Simulation summary

TiNb2Mo3 (space group Cmmm), +1.5% biaxial strain in the (010) plane by DFT (PBEsol) → electronic DOS in a window of about ±0.2 eV centered on the Fermi energy 0.993 states/eV per atom, E_strained − E_unstrained 4.277 meV/atom, avg. in-plane stress (+ = tension) 3.268 GPa
monoclinic La4SnAsTe2 (space group P2/m, #10) by DFT-LDA → electronic DOS in a window of about ±0.2 eV centered on the Fermi energy 0.342 states/eV per atom
O3-NaScO2 by r2SCAN meta-GGA → median of the optical transition energies 8.741 eV
monoclinic C5H13Cl3N2Zn (space group P2_1, #4), at a pressure of 6 GPa by TASK → calculated energy gap 7.34 eV
cubic MnAl (manganese aluminum) (space group Pm-3m, #221), +1% biaxial strain parallel to (110) by DFT-LDA → magnetic moment per atom 0.95 μB per atom
tetragonal intermetallic CrCoCuSn (space group P4/nmm, #129) by DFT (PBEsol) → V/N 13.6 A^3/atom
Re2SSeTe2 (space group R3m) by rVV10 → ΔHf 0.07 eV atom⁻¹
tetragonal Mn6SiGeC2 (space group I-42m, #121), +3% biaxial strain parallel to (001) by r²SCAN+rVV10 → V/N 11.9 A^3/atom
B1 zinc sulfide by DFT (PBEsol) → electronic DOS in a window of about ±0.2 eV centered on the Fermi energy 0.249 states/eV per atom, mean carrier speed at the Fermi energy 3.600 10⁵ m/s, total energy with respect to the P63mc structure 270.5 meV/atom
trigonal VMo3S7Se (space group P3m1, #156) by rVV10 → electronic DOS in a window of about ±0.4 eV centered on the Fermi energy 0.148 states/eV per atom, spin polarization around the Fermi energy -35.55 %, largest atomic spin magnetic moment 0.790 μ_B
CuTi2Sb3 (space group P-4m2), +5.4% shear strain between [100] and [001] by LAK → electronic DOS in a window of about ±0.2 eV centered on the Fermi energy 0.661 states/eV per atom
rhombohedral InB6As7 (space group R3, #146) by PBEsol+D3 → calculated energy gap 1.30 eV
orthorhombic cesium mercury thallium telluride (CsHg2TlTe4) (space group I222, #23) by HSE06 hybrid DFT → calculated direct gap Eg,dir 1.902 eV, harmonic average of the effective mass of holes over crystal directions 0.725 mₑ
monoclinic chromium hafnium tantalum carbide (Cr3Hf2Ta3C8) (space group P2/m, #10) by HSE06 hybrid DFT (remark: doubtful: it includes the strain energy of another functional's geometry) → ΔHf -0.44 eV atom⁻¹
cubic intermetallic Ni2CuSn (space group Fm-3m, #225), -3% biaxial strain parallel to (111) by r2SCAN meta-GGA → unit cell dimension a 5.853 Å, calculated density 9.949 g/cm3, ⟨dNN⟩ 2.494 Å, minimum first-shell distance around Sn 2.516 Å, distance from tin to the furthest atom in its first coordination sphere 2.589 Å, ε⊥ (normal to the (111) plane) 2.681 %; vs observed: unstrained Ni2CuSn (Fm-3m): a = 5.932 Å (diffraction)
Pt2S3Te (space group C2/m) by DFT-LDA (remark: doubtful: it includes the strain energy of another functional's geometry) → total-energy difference E − E(ordered Pm) 0.708 meV/atom
orthorhombic manganese boride (Mn3B4) (space group Immm, #71), +1% biaxial strain parallel to (010) by DFT (PBEsol) → calculated energy gap 0.00 eV; vs observed: unstrained Mn3B4 (Immm): band gap 0 eV (metallic, no gap)
triclinic AgInSe2 (silver indium selenide) (space group P1, #1) by MACE-MPA-0 (machine-learned potential) → total-energy difference E − E(ordered R3m) -29.93 meV/atom
trigonal copper iron aluminum oxide (Cu2FeAlO4) (space group P-3m1, #164), +3% (10-10) biaxial strain, out-of-plane dimension fixed by DFT (PBEsol) → ⟨dNN⟩ 1.907 Å, minimum first-shell distance around Fe 1.946 Å, distance from iron to the furthest atom in its first coordination sphere 1.955 Å
monoclinic Cu2B2S3Se (space group Pc, #7), uniaxial strain ∥ [100]: +1.5% by HSE06 hybrid DFT → calculated direct gap Eg,dir 2.629 eV, median of the optical transition energies 6.636 eV
rhombohedral CuAlSeTe (space group R3m, #160) by WC (remark: doubtful: it includes the strain energy of another functional's geometry) → ΔHf -0.27 eV atom⁻¹
rhombohedral cobalt nickel chloride (CoNiCl6) (space group R3m, #160) by r²SCAN+rVV10 (remark: doubtful: it includes the strain energy of another functional's geometry) → ΔHf -0.82 eV atom⁻¹
gray As (space group R-3m), -2.4% biaxial strain in the (0001) plane by r²SCAN+rVV10 → V/N 22.6 A^3/atom; vs observed: unstrained As (R-3m): volume 21.30 Å³/atom (4 K, diffraction)
tetragonal intermetallic Ag9Cu (space group P4/m, #83), -1.5% biaxial strain parallel to (100) by AM05 → calculated energy gap 0.00 eV